Computed values

| Formula | Space group | System | Theory | Remark | Calculated band gap E_g [eV] | measured |
|---|---|---|---|---|---|---|
| RbK2Fe2S4 | Cmcm, orthorhombic | - | DFT (r2SCAN) | - | 1.45 | - |
| Mg13Pb6 | P-3m1, trigonal | - | DFT (r2SCAN) | - | 0.00 | - |
| Lu2MnFeO6 | P2_1/c, monoclinic | - | r²SCAN+U | - | 0.87 | - |
| Y5Bi3 | P6_3/mcm, hexagonal | - | DFT (r2SCAN) | - | 0.00 | - |
| NaAl(CO3)2 | R-3, rhombohedral | - | hybrid DFT (HSE06) | - | 6.84 | - |
| CsK2Lu3O6 | C2/m, monoclinic | - | hybrid DFT (HSE06) | - | 4.64 | - |
| KAuBr4 | C2/c, monoclinic | - | r²SCAN+rVV10 | - | 1.61 | - |
| LuSbO4 | Cmc2_1, orthorhombic | - | DFT (r2SCAN) | - | 3.11 | - |
| K3InP2 | Ibam | - | HSEsol | - | 1.53 | - |
| KCuS | Pnma, orthorhombic | - | hybrid DFT (HSE06) | - | 2.94 | - |
| CsLi2Cl3 | P-4m2 | - | hybrid DFT (HSE06) | - | 6.99 | - |
| ordered Cs0.5Rb1.5O | P-4m2, tetragonal | - | hybrid DFT (HSE06) | - | 2.61 | - |
| Ru2Sn3 | P-4c2 | - | hybrid DFT (HSE06) | - | 0.07 | - |
| ordered RbMg0.5Zn0.5F3 | P4/mmm, tetragonal | - | hybrid DFT (HSE06) | - | 7.67 | - |
| Ag2HfCl6 | P-31c, trigonal | - | hybrid DFT (HSE06) | - | 3.89 | - |
| Nd3Ru4Os2P6 | I-4m2, tetragonal | - | DFT (r2SCAN) | 4f levels left out | 0.00 | - |
| Be4OF6 | P63mc | - | DD-r²SCANH | - | 14.55 | - |
| Cs2CaHgBr6 | Fm-3m, cubic | - | hybrid DFT (HSE06) | - | 2.98 | - |
| RhVO4 | Cmm2 | - | hybrid DFT (HSE06) | - | 1.03 | - |
| Li2MnVO4 | Pc | - | r²SCAN+U | - | 1.16 | - |
| Ba2HfMoO6 | P4/mmm, tetragonal | - | r²SCAN+U | - | 0.00 | - |
| low-cristobalite gallium phosphate | - | - | DFT-PBE | - | 4.42 | GaPO4 (P3121): band gap = 7.1 eV |
| Cs2NaAlF6 | Fm-3m, cubic | - | r²SCAN+rVV10 | - | 8.11 | - |
| BiAuSeCl2 | Cmcm | - | hybrid DFT (HSE06) | - | 2.22 | - |
| Na2Sr2NF3 | R-3m, rhombohedral | - | hybrid DFT (HSE06) | - | 2.21 | - |
| BeB2O4 | Cc, monoclinic | - | an optimally tuned hybrid | - | 11.86 | - |
| CoMo2S4 | C2/m, monoclinic | - | DFT (r2SCAN) | - | 0.00 | - |
| lutetium oxychloride | R-3m, rhombohedral | - | hybrid DFT (HSE06) | - | 6.12 | - |
| PdBrCl | P21/c | start: HSE06 | G0W0 from HSE06 with spin-orbit coupling | - | 2.64 | - |
| ordered CrI1.5Br1.5 | P1, triclinic | - | hybrid DFT (HSE06) | - | 2.14 | - |
| Sc3Rh2Sn3 | P6_3/mcm, hexagonal | ISPIN = 1 | DFT (r2SCAN) | - | 0.00 | - |
| YbPt | Pm-3m, cubic | - | DFT-PBE | - | 0.00 | - |